CaNi2P2 (calcium nickel phosphide) (space group I4/mmm, #139), in the YNi2P2 lattice
functional: GGA-PBEsol
ρ × λ parallel to the c axis: 9.482 10⁻¹⁶ Ω m²

zinc blende ZnS, -3% uniaxial strain parallel to [001]
functional: PET-OMat-S (machine-learned potential)
volume per atom: 20 Å^3/atom
observed: unstrained ZnS (F-43m): volume = 19.78 Å³/atom (diffraction)

In2AlN3 (indium aluminum nitride) (space group I-4m2, #119)
functional: GGA-PBEsol
computed direct band gap: 0.464 eV

BN (space group F-43m), -2% biaxial strain in the (001) plane
functional: RPBE
harmonic mean of the directional hole effective masses: 0.519 m_0
energy relative to the unstrained structure: 13.40 meV atom⁻¹
average in-plane stress (tensile positive): -18.49 GPa

layered LiRhO2 (space group R-3m, #166), (0001) biaxial strain, ε_∥ = -3%, ε_⊥ = 0
functional: GGA-PBEsol
energy relative to the unstrained structure: 21.34 meV atom⁻¹
average in-plane stress (tensile positive): -12.62 GPa

tantalum arsenide (TaAs) (space group I4_1md, #109)
functional: GGA-PBEsol
second-order elastic constant C44: 96.37 GPa
Voigt-Reuss-Hill Poisson ratio ν_VRH: 0.277
longitudinal sound speed in the polycrystalline material: 5.114 km/s
S-wave velocity of the polycrystalline material: 2.842 km/s
θ_D from elastic constants: 365.9 K

Pd (space group Fm-3m), at 8 GPa
functional: PBE+SOC
computed energy band gap: 0.0 eV
observed: Pd (Fm-3m) at ambient pressure: band gap = 0 eV (a metal, no gap)

strontium fluoride (SrF2) (space group Fm-3m, #225), in the BaF2 lattice
functional: HSE06@PBE
computed direct band gap: 8.255 eV